Simulation summary

alpha-La2W2O9 | HSE06 hybrid DFT | formation energy: -2.84 eV per atom; vs measured: formation enthalpy = -3707 kJ/mol, or -2.955 eV/atom
LiTlSnO4 (Pmc21) | HSE06 hybrid DFT | formation energy: -1.37 eV per atom
Er2Pd3Ga5 (Cmc2_1, no. 36) | r2SCAN meta-GGA | formation energy: -0.79 eV per atom
K8Bi2Te (Immm, no. 71) | HSE06 hybrid DFT | formation energy: -0.61 eV per atom
BiIn3S6 (P2_1/m, no. 11) | HSE06 hybrid DFT | formation energy: -0.58 eV per atom
K5Na3Nb5W3O24 (P1, no. 1) | r2SCAN meta-GGA | formation energy: -2.59 eV per atom
Sc2TaC2 (C2/c, no. 15) | r2SCAN meta-GGA | formation energy: -0.72 eV per atom
CsSb2F7 (C2/c, no. 15) | r2SCAN+rVV10 | formation energy: -2.70 eV per atom
Mg2RuSn (F-43m, no. 216) | r2SCAN meta-GGA | formation energy: -0.05 eV per atom
Co13Pt3 (P-6m2, no. 187) | DFT (PBEsol) | formation energy: -0.03 eV per atom
Hf2ZrO (Cc, no. 9) | r2SCAN meta-GGA | formation energy: -1.50 eV per atom
Rb2SnAs2O6 (R-3m, no. 166) | r2SCAN+rVV10 | formation energy: -1.77 eV per atom
scheelite SrWO4 (I41/a) | HSE06 hybrid DFT | formation energy: -2.69 eV per atom; vs measured: formation enthalpy = -1639 kJ/mol (298 K, Barin's thermochemical tables)
Os2Ge3 (P-4c2, no. 116) | r2SCAN meta-GGA | formation energy: -0.04 eV per atom
Sc2UO6 (P321, no. 150) | r2SCAN meta-GGA | formation energy: -3.57 eV per atom
TiIrSi (Pnma, no. 62) | r2SCAN meta-GGA | formation energy: -1.07 eV per atom
LiZr2Sb3 (P-4m2, no. 115) | r2SCAN+rVV10 | formation energy: -0.64 eV per atom
CaZn2Ge2 (I4/mmm, no. 139) | r2SCAN+rVV10 | formation energy: -0.38 eV per atom
MnGe2Se4 (R-3m, no. 166) | r2SCAN meta-GGA | formation energy: -0.41 eV per atom
magnesium cyanamide (MgCN2) (R-3m, no. 166) | HSE06+D3 | formation energy: -0.69 eV per atom; vs measured: formation enthalpy = -60.3 kcal/mol (298 K)
ScInN2 (Pmc21) | r2SCAN meta-GGA | formation energy: -0.99 eV per atom
La6UO12 (R-3) | r2SCAN meta-GGA | formation energy: -3.73 eV per atom
Ag2CdSnTe4 (I-4, no. 82) | HSEsol | formation energy: -0.28 eV per atom
TaVW (Imma, no. 74) | r2SCAN+rVV10 | formation energy: -0.14 eV per atom